Simulation summary

SnGa$_{2}$Ag$_{9}$ (space group P4/mmm), neutral V$_\text{Ag}$ (site 2 of 4), 24 atoms per supercell; DFT-LDA (remark: doubtful); N(E) within ~0.4 eV of E$_{F}$: 0.353 states/eV per atom
Co5Pd (space group P4/mmm), (110) surface, 5.4 Å film; DFT (PBEsol); magnetic moment: 1.5 Bohr magnetons per atom
W$_{3}$Ta$_{2}$, slab model of the (001) surface, thickness ≈ 8 Å, indexed as {100} in the underlying cubic cell, Nb substituted for the outermost W; r2SCAN meta-GGA; work function Φ: 4.0 eV
Zn$_{2}$Rh$_{2}$Sr (space group I4/mmm), neutral V$_\text{Rh}$ (4-fold site), 30 atoms per supercell; r2SCAN meta-GGA; mean outward relaxation of the nearest neighbours around the defect: -0.057 Å; largest displacement of a host atom: 0.078 Å
Hf$_{3}$Te (space group I$\bar{4}$); PET-OMat-S (machine-learned potential); formation energy per atom: -0.3 eV atom⁻¹
pyrite-type iridium oxide, H$_\text{O}$, with 12.5% hydrogen; DFT (PBEsol); N(E) within ~0.4 eV of E$_{F}$: 0.504 states/eV per atom
CoMn$_{2}$S$_{6}$ (space group C2/m); PBEsol+DMFT; maximum dynamically screened moment of a d shell in the paramagnetic state: 3.121 Bohr magnetons; largest unscreened (instantaneous) d-shell local moment: 3.369 Bohr magnetons
GaAl$_{3}$Cu$_{4}$Te$_{8}$ (space group C2); r2SCAN meta-GGA; formation energy per atom: -0.4 eV atom⁻¹
TiVCoAl (space group F-43m), (110) surface, 6.3 Å film; r2SCAN meta-GGA (remark: doubtful); magnetic moment: 0.8 Bohr magnetons per atom
MnNa$_{2}$SiSe$_{4}$ (space group P$\bar{4}$), neutral Si$_\text{Mn}$ (site 2 of 2), 32 atoms per supercell; mTASK; net magnetic moment of the simulation cell (spin only): 5 Bohr magnetons; maximum atom-resolved spin moment: 4.588 Bohr magnetons
Mn$_{4}$MoV$_{5}$ (101) (space group P4/mmm), 11.3-Å-thick slab; r2SCAN meta-GGA; N(E) within ~0.2 eV of E$_{F}$: 0.704 states/eV per atom
Ni$_{2}$CoMo$_{3}$Si$_{3}$ (100) (space group Imm2), 7.4-Å-thick slab; HSE12 (remark: doubtful: it includes the strain energy of another functional's geometry); E$_{surf}$: 2.0 J/m2
rhenium ditelluride, 2D sheet; r2SCAN meta-GGA; electron affinity χ: 3.7 eV
AuNi$_{3}$O (space group Pm$\bar{3}$m), Ga$_\text{Au}$, 1 out of 7; r2SCAN meta-GGA; N(E) within ~0.4 eV of E$_{F}$: 0.988 states/eV per atom
Cd$_{2}$MgSeTe$_{2}$ (space group P3m1), neutral H$_\text{i}$, 36 atoms per supercell; r2SCAN meta-GGA; largest displacement of a host atom: 0.613 Å
Zn$_{2}$Ni$_{6}$Ge, slab model of the (10$\bar{1}$0) surface, film thickness ~12 Å, plane indexed on the ordered lattice; HSE06 hybrid DFT; computed band gap E$_{g}$: 0.0 eV
AgAuBaGe$_{2}$ (100) (space group I$\bar{4}$m2), 4.6-Å-thick slab; TASK; work function Φ: 2.6 eV
InAgP$_{2}$Se$_{6}$ (space group P$\bar{3}$1c), 2D sheet, thickness 1 layer; r2SCAN+D3(BJ); IP: 5.6 eV
NbZr$_{4}$N$_{5}$ (space group R$\bar{3}$m), neutral V$_\text{Zr}$ (site 1 of 2), 30 atoms per supercell; HSE06 hybrid DFT; N(E) within ~0.4 eV of E$_{F}$: 0.265 states/eV per atom
V$_{8}$Ta$_{3}$Hf (space group P3m1); r2SCAN meta-GGA; lattice parameter a: 5.092 Å; unit-cell edge length c: 8.114 Å
RhNbBaAs$_{2}$ (100) (space group I$\bar{4}$m2), 6.1-Å-thick slab; WC (remark: doubtful: it includes the strain energy of another functional's geometry); E$_{surf}$: 1.4 J/m2
TiP2S6 (space group R3), sheet, 1 layer; r2SCAN+D3(BJ); harmonic average of the effective mass of holes over crystal directions: 1.045 m₀
CoIr$_{2}$Sc$_{3}$ (10$\bar{1}$0) (space group P$\bar{3}$m1), 11.6-Å-thick slab; SOGGA; work function Φ: 3.3 eV
ZnPtSrBa (11$\bar{2}$0) (space group R3m), 6.7-Å-thick slab; HSE06 hybrid DFT (remark: doubtful: it includes the strain energy of another functional's geometry); E$_{surf}$: 0.6 J/m2
MnYMg$_{14}$ (space group P$\bar{6}$m2), Cd$_\text{Mg}$ (next to 12 Mg), 1 out of 42; DFT (PBEsol); N(E) within ~0.4 eV of E$_{F}$: 0.566 states/eV per atom; DOS spin polarization near E$_{F}$: -17.96 %; net magnetic moment of the simulation cell (spin only): 12.78 Bohr magnetons; maximum atom-resolved spin moment: 3.995 Bohr magnetons
AgAu$_{2}$Te$_{4}$ (space group C2/c), neutral N$_\text{i}$, 28 atoms per supercell; DFT (PBEsol); N(E) within ~0.4 eV of E$_{F}$: 0.394 states/eV per atom
InSb-IV (space group Cmcm), Nb substituting for In (site 1 of 2), 1 in 12; r2SCAN meta-GGA (remark: doubtful: a missing or small moment may come from starting with too little spin, or none); substitution energy E$_{sub}$: 1.6 eV
TaNi (space group P4/mmm), neutral B interstitial, 32-atom cell; r2SCAN meta-GGA; largest displacement of a host atom: 0.359 Å
Ti$_{2}$NaO$_{4}$ (space group Fd$\bar{3}$m), neutral N$_\text{i}$, 28 atoms per supercell; DFT-LDA; N(E) within ~0.4 eV of E$_{F}$: 0.328 states/eV per atom
Ga$_{2}$GeTe (110) (space group I$\bar{4}$2d), 16.8-Å-thick slab; DFT-LDA; IP: 4.8 eV
NbV2Sn2S10 (space group P-3m1); rVV10; N(E) within ~0.4 eV of E$_{F}$: 0.472 states/eV per atom; DOS spin polarization near E$_{F}$: 60.78 %; maximum atom-resolved spin moment: 1.136 Bohr magnetons
PtCaSi (space group P2$_{1}$3); r2SCAN meta-GGA; lattice parameter a: 6.344 Å; calculated density: 6.847 g/cm3; mean nearest-neighbour distance: 2.598 Å; smallest interatomic separation: 2.311 Å [expt.: a = 6.32 Å]